Within DFT (PBEsol), Y2LuAlO6 (space group R-3) (+2% biaxial strain in the (10-10) plane, other dimensions held) is found to have a static dielectric constant κ of 18.3.
Within DFT (PBEsol), Ga3AlP2As2 (space group P3m1, No. 156) (+0.8% strain applied along the [1-100] axis) is found to have a frequency of the lowest Γ-point optical mode (negative values denote imaginary frequencies) of 49.32 cm⁻¹.
Within RPA@r2SCAN, Mg2SiGeO6 (space group C2/m, No. 12) is found to have a formation energy per atom of -2.58 eV per atom.
Within DFT (PBEsol), CsRbPtH2 (space group R3m) is found to have a static dielectric constant κ of 6.2.
beta-NaFeO2-type ZnGeN2 (-1% strain applied along the [100] axis) was studied in DFT (r2SCAN), where its frequency of the lowest Γ-point optical mode (negative values denote imaginary frequencies) equals 131.2 cm⁻¹, its direction-averaged optical dielectric constant equals 5.501 and its n∞ (orientational average) equals 2.345. Experiment gives ZnGeN2 (Pna21) a refractive index of 2.46 (film, at 632.8 nm, along c, ellipsometry).
In2AlP2As (space group I-4m2, No. 119) ((001) in-plane biaxial strain of -0.8%) was studied in PET-OMAD-S+D3(BJ) (machine-learned potential), where its V/N equals 23.6 Å³/atom.
In2AlPSb2 (space group P3m1, No. 156) was studied in DFT (PBEsol), where its formation energy per atom equals -0.13 eV per atom.
Within DFT (LDA), GeO2 (space group I41/amd, No. 141) is found to have a frequency of the lowest Γ-point optical mode (negative values denote imaginary frequencies) of 195.2 cm⁻¹.
Zn3S2Te (space group I-4m2) was studied in DFT (PBEsol) (remark: doubtful), where its static dielectric constant κ equals 10.3.
YTlGeCl6 (space group P312, No. 149) was studied in DFT (r2SCAN) (remark: without LO-TO splitting), where its highest-frequency Γ mode without LO–TO splitting equals 256 cm⁻¹.
Within hybrid DFT (HSE06), Sr4Ag3AuP2Sb2 (space group Imm2, No. 44) is found to have a formation energy per atom of -0.83 eV per atom.
Within MACE-MPA-0 (machine-learned potential), HfPtZn2 (space group Fm-3m, No. 225) is found to have a frequency of the lowest Γ-point optical mode (negative values denote imaginary frequencies) of 54.98 cm⁻¹.
Ti6N2O (space group P-31m) was studied in DFT (PBEsol) (remark: without LO-TO splitting), where its highest-frequency Γ mode without LO–TO splitting equals 589 cm⁻¹.
Within MACE-MPA-0 (machine-learned potential), TiSiC2 (space group P63mc, No. 186) ((10-10) in-plane biaxial strain of -3%) is found to have a V/N of 11.2 Å³/atom.
Within DFT (LDA), RbK2F3 (space group Immm, No. 71) is found to have an electron effective mass m* of 0.52 m0.
HfNbV4 (space group F-43m, No. 216) was studied in DFT (r2SCAN), where its DOS within ~0.2 eV of EF equals 1.897 states/eV per atom.
Within MACE-MPA-0 (machine-learned potential), TaNbV4 (space group F-43m) (on the lattice of ZrNbV4) is found to have a frequency of the lowest Γ-point optical mode (negative values denote imaginary frequencies) of 131.3 cm⁻¹.
Within DFT (LDA), Ni5Ag (space group P4/mmm, No. 123) (remark: doubtful: it includes the strain energy of another functional's geometry) is found to have a formation energy per atom of 0.15 eV per atom.
ScInWO6 (space group P-31c, No. 163) was studied in DFT (r2SCAN), where its electron effective mass m* equals 1.13 m0.
Co2AlSi2 (space group P-3m1, No. 164) was studied in hybrid DFT (HSE06), where its frequency of the lowest Γ-point optical mode (negative values denote imaginary frequencies) equals 233.9 cm⁻¹.
Within DFT (PBEsol), TaV5Sn6 (space group Immm, No. 71) is found to have a formation energy per atom of -0.06 eV per atom.
Within DFT (PBEsol), GeSe2 (space group Pa-3, No. 205) (remark: without LO-TO splitting) is found to have a highest-frequency Γ mode without LO–TO splitting of 232 cm⁻¹.
Within DFT (PBEsol), BaNi2Ga2 (space group I4/mmm, No. 139) (remark: without LO-TO splitting) is found to have a highest-frequency Γ mode without LO–TO splitting of 197 cm⁻¹.
GaAl4N2As3 (space group I-4m2, No. 119) was studied in hybrid DFT (HSE06), where its V/N equals 16.8 Å³/atom.
Within DFT (r2SCAN), Cs2RbWF6 (space group Fm-3m) (remark: without LO-TO splitting) is found to have a highest-frequency Γ mode without LO–TO splitting of 537 cm⁻¹.
Within HSE03, Zr4Ta4SiGe3 (space group Amm2) is found to have a DOS within ~0.4 eV of EF of 0.420 states/eV per atom.
Within EAM (force field), Ti2TaW5 (space group C2/m, No. 12) is found to have a Hill shear modulus of 108.9 GPa, a Hill Young's modulus EH of 280.8 GPa, a highest phonon frequency at q = 0 for the cell used in the calculation of 290.7 cm⁻¹, an excess enthalpy over a mechanical mixture of Immm TiW3 and Immm TiTa3 of -12.31 meV atom⁻¹, an isotropic Poisson ratio (VRH) of 0.289 and a polycrystalline longitudinal elastic wave velocity vl of 4.936 km/s.
β-Mg2Si (+2.4% strain applied along the [001] axis) was studied in PET-OMAD-S (machine-learned potential) (remark: without LO-TO splitting), where its highest-frequency Γ mode without LO–TO splitting equals 271 cm⁻¹. When unstrained Mg2Si (Fm-3m) is measured, the highest zone-centre phonon is 266.9 cm⁻¹ (300 K, infrared-active TO mode).
Ba10LaMg (space group I4/mmm, No. 139) was studied in MACE-MPA-0 (machine-learned potential) (remark: doubtful: it relaxed to a cell whose proportions differ from the given one's by over 8%), where its formation energy per atom equals 0.06 eV per atom.
Within PET-OMat-S (machine-learned potential), Zr5In3 (space group Cmmm) is found to have a frequency of the lowest Γ-point optical mode (negative values denote imaginary frequencies) of 51.75 cm⁻¹.
Sr2Bi2O7 (space group Imma, No. 74) was studied in optB88-vdW, where its V/N equals 15.9 Å³/atom.
LaScTa2O8 (space group C2, No. 5) was studied in DFT (r2SCAN), where its formation energy per atom equals -3.42 eV per atom.